{"formula": "hexagonal LiRaPt2Al2", "sg": "P63/mmc", "xc": "r2SCAN+rVV10", "volume [Å^3/atom]": 21}
{"formula": "orthorhombic ThGe2 (thorium digermanide)", "sg": "Cmcm", "xc": "r2SCAN meta-GGA", "volume [Å^3/atom]": 24}
{"formula": "CdO", "sg": "Fm-3m", "xc": "r2SCAN+rVV10", "volume [Å^3/atom]": 13, "measured": "volume 12.94 Å³/atom (diffraction)"}
{"formula": "I-Cu2WS4", "sg": "I-42m", "xc": "r2SCAN meta-GGA", "volume [Å^3/atom]": 22}
{"formula": "trigonal Si3BC3P", "sg": "P3m1", "xc": "r2SCAN meta-GGA", "volume [Å^3/atom]": 11}
{"formula": "tetragonal Rb2NaAgH4", "sg": "I-4", "xc": "r2SCAN meta-GGA", "volume [Å^3/atom]": 19}
{"formula": "RbGeON", "sg": "Pca21", "case": "no spin", "xc": "HSE06+D3", "volume [Å^3/atom]": 16}
{"formula": "Sm3Cu4Si4", "sg": "Immm", "xc": "r2SCAN meta-GGA", "volume [Å^3/atom]": 18}
{"formula": "tetragonal CsLiWO4 (lithium cesium tungstate)", "sg": "I-4", "xc": "r2SCAN meta-GGA", "volume [Å^3/atom]": 21}
{"formula": "triclinic ZnMo6S8", "sg": "P1", "xc": "r2SCAN meta-GGA", "volume [Å^3/atom]": 18}
{"formula": "Nd3Tm4Mg13", "sg": "Pmm2", "xc": "r2SCAN meta-GGA", "volume [Å^3/atom]": 26}
{"formula": "Ba2BiSbO6", "sg": "R-3", "xc": "r2SCAN meta-GGA", "volume [Å^3/atom]": 16, "measured": "volume 15.66 Å³/atom (diffraction)"}
{"formula": "NaZnAlF6", "sg": "Imma", "xc": "r2SCAN meta-GGA", "volume [Å^3/atom]": 14}
{"formula": "cubic NbNi6Al", "sg": "Fm-3m", "xc": "r2SCAN meta-GGA", "volume [Å^3/atom]": 12}
{"formula": "rhombohedral Nb2CSe2", "sg": "R-3m", "xc": "r2SCAN+rVV10", "volume [Å^3/atom]": 17}
{"formula": "hexagonal Rh6PbSi4", "sg": "P-6m2", "xc": "DFT (PBE)", "volume [Å^3/atom]": 15}
{"formula": "monoclinic Cs3GaSe3", "sg": "P21/c", "xc": "r2SCAN+rVV10", "volume [Å^3/atom]": 37}
{"formula": "tetragonal Rb6Ba3P4S16", "sg": "P-4", "xc": "r2SCAN+rVV10", "volume [Å^3/atom]": 28}
{"formula": "cubic Sr2PtAu", "sg": "Fm-3m", "xc": "r2SCAN meta-GGA", "volume [Å^3/atom]": 26}
{"formula": "monoclinic Pb5O4I2", "sg": "C2/m", "xc": "r2SCAN+rVV10", "volume [Å^3/atom]": 25}
{"formula": "monoclinic BaMgZnI6", "sg": "Pc", "xc": "r2SCAN+rVV10", "volume [Å^3/atom]": 39}
{"formula": "trigonal NaLiMgS2", "sg": "P3m1", "xc": "HSE06 hybrid DFT", "volume [Å^3/atom]": 20}
{"formula": "rhombohedral RbAuF6", "sg": "R-3", "xc": "r2SCAN meta-GGA", "volume [Å^3/atom]": 16}
{"formula": "hexagonal LaPtSb", "sg": "P63/mmc", "xc": "r2SCAN meta-GGA", "volume [Å^3/atom]": 26}
{"formula": "tetragonal La2ThBi3", "sg": "I4/mmm", "xc": "r2SCAN+rVV10", "volume [Å^3/atom]": 35}
{"formula": "tetragonal PbCdF4", "sg": "P4/mmm", "xc": "r2SCAN meta-GGA", "volume [Å^3/atom]": 15}
{"formula": "tetragonal AlAsO4 (aluminum orthoarsenate)", "sg": "I41md", "xc": "r2SCAN+rVV10", "volume [Å^3/atom]": 9, "measured": "AlAsO4 (P3121): volume 13.63 Å³/atom (293 K, diffraction)"}
{"formula": "trigonal AuHg", "sg": "P-3m1", "xc": "r2SCAN+rVV10", "volume [Å^3/atom]": 20}
{"formula": "orthorhombic GdSI", "sg": "Pmmn", "xc": "r2SCAN+rVV10", "volume [Å^3/atom]": 35}
{"formula": "tetragonal Rb2RaH4", "sg": "I-42d", "xc": "r2SCAN meta-GGA", "volume [Å^3/atom]": 23}
{"formula": "rhombohedral La2SeBr2", "sg": "R-3m", "xc": "r2SCAN+rVV10", "volume [Å^3/atom]": 32}
{"formula": "trigonal Au3InBi", "sg": "P-3m1", "xc": "r2SCAN+rVV10", "volume [Å^3/atom]": 23}